{"formula": "In2Cu2S3O", "sg": "Cm", "xc": "r2SCAN", "average volume per atom [Å3/atom]": 20.1}
{"formula": "A15 PtCr3", "case": "external pressure of 4.5 GPa", "xc": "r2SCAN", "average volume per atom [Å3/atom]": 12.3, "expt.": "PtCr3 (Pm-3n) at ambient pressure: volume 13.08 Å³/atom (diffraction)"}
{"formula": "ZnBaCO3F2", "sg": "P63/m", "xc": "r2SCAN+D4", "average volume per atom [Å3/atom]": 12.4, "expt.": "volume 12.56 Å³/atom (diffraction)"}
{"formula": "MnCd2Cl6", "sg": "P-31m", "xc": "rVV10", "average volume per atom [Å3/atom]": 24.4}
{"formula": "MnCoTe", "sg": "F-43m", "case": "-3% uniaxial strain along [111]", "xc": "r2SCAN", "average volume per atom [Å3/atom]": 16.4}
{"formula": "SrAgAs", "sg": "P-6m2", "xc": "PBEsol", "average volume per atom [Å3/atom]": 24.5, "expt.": "SrAgAs (P63/mmc): volume 24.55 Å³/atom (diffraction)"}
{"formula": "KTlCl2", "sg": "R-3m", "xc": "PET-OMAD-S (machine-learned potential)", "average volume per atom [Å3/atom]": 31.1}
{"formula": "Ba2PdAuP2", "sg": "P-6m2", "xc": "MS-PBEl", "average volume per atom [Å3/atom]": 25.2}
{"formula": "manganese aluminum (MnAl)", "sg": "Pm-3m", "case": "-0.8% (110) biaxial strain", "xc": "r2SCAN", "average volume per atom [Å3/atom]": 13.8}
{"formula": "HfGe", "sg": "P21/m", "xc": "HSE06", "average volume per atom [Å3/atom]": 18.1}
{"formula": "Pd3Pt6ScY2", "sg": "C2/m", "xc": "PBEsol", "average volume per atom [Å3/atom]": 16.3}
{"formula": "ZrGe", "sg": "P63/mmc", "xc": "r2SCAN", "average volume per atom [Å3/atom]": 21.5}
{"formula": "AlGaInBP4", "sg": "I-4", "xc": "PBEsol", "average volume per atom [Å3/atom]": 18.8}
{"formula": "ordered Ba2Sb0.5As0.5", "sg": "Cmcm", "xc": "GAM", "average volume per atom [Å3/atom]": 44.2}
{"formula": "ordered Mo0.75W0.25Se3", "sg": "P-1", "xc": "LDA", "average volume per atom [Å3/atom]": 21.5}
{"formula": "Al2Mn2YC", "sg": "P4/mmm", "xc": "MS-PBEl", "remark": "doubtful", "average volume per atom [Å3/atom]": 14.3}
{"formula": "Ta5VPd4", "sg": "Cmmm", "xc": "PET-MAD-S 1.6 (machine-learned potential)", "average volume per atom [Å3/atom]": 16.3}
{"formula": "ordered HgSi0.25Ge0.75Te", "sg": "P3m1", "xc": "PET-OMat-S (machine-learned potential)", "average volume per atom [Å3/atom]": 29.6}
{"formula": "SnIn2MgN4", "sg": "I-42m", "xc": "r2SCAN+D3(BJ)-ATM", "average volume per atom [Å3/atom]": 14.7}
{"formula": "ordered CdSe0.2Te0.8", "sg": "I-4", "xc": "Stillinger-Weber (force field)", "average volume per atom [Å3/atom]": 32.6}
{"formula": "ZnAu2Cu", "sg": "I-4m2", "xc": "r2SCAN", "average volume per atom [Å3/atom]": 15.1}
{"formula": "Nb2AuC", "sg": "P63/mmc", "xc": "TM", "average volume per atom [Å3/atom]": 14.7}
{"formula": "ordered Mg0.5Cd0.5Se0.75S0.25", "sg": "P1", "xc": "r2SCAN", "remark": "doubtful: two programs disagree under PBEsol", "average volume per atom [Å3/atom]": 25.4}
{"formula": "Ga2FeSi", "sg": "P63/mmc", "case": "-3.6% (0001) biaxial strain", "xc": "HSE06", "average volume per atom [Å3/atom]": 12.6}
{"formula": "MgBaC2O6", "sg": "R-3", "xc": "r2SCAN", "average volume per atom [Å3/atom]": 12.2, "expt.": "MgBaC2O6 (R32): volume 12.21 Å³/atom (diffraction)"}
{"formula": "ordered Ba0.25Sr0.75O", "sg": "Pm-3m", "case": "external pressure of 8 GPa", "xc": "PET-MAD-S 1.6 (machine-learned potential)", "average volume per atom [Å3/atom]": 16.9}
{"formula": "ZrHf3CN3", "sg": "P3m1", "xc": "PET-OMat-S (machine-learned potential)", "average volume per atom [Å3/atom]": 12.1}
{"formula": "CoNiCuSn2", "sg": "P3m1", "xc": "AM05", "average volume per atom [Å3/atom]": 15.3}
{"formula": "PdTa8", "sg": "I4/mmm", "case": "external pressure of 3 GPa", "xc": "SevenNet-l3i5 (machine-learned potential)", "average volume per atom [Å3/atom]": 17.8}
{"formula": "In2CuAgTe4", "sg": "I-42m", "case": "-2% (001) biaxial strain", "xc": "r2SCAN", "average volume per atom [Å3/atom]": 31.6}
{"formula": "ordered MgS0.6Te0.4", "sg": "Imm2", "xc": "r2SCAN", "average volume per atom [Å3/atom]": 26.6}
{"formula": "W4NbSc", "sg": "F-43m", "xc": "PET-OMAD-S (machine-learned potential)", "average volume per atom [Å3/atom]": 17.5}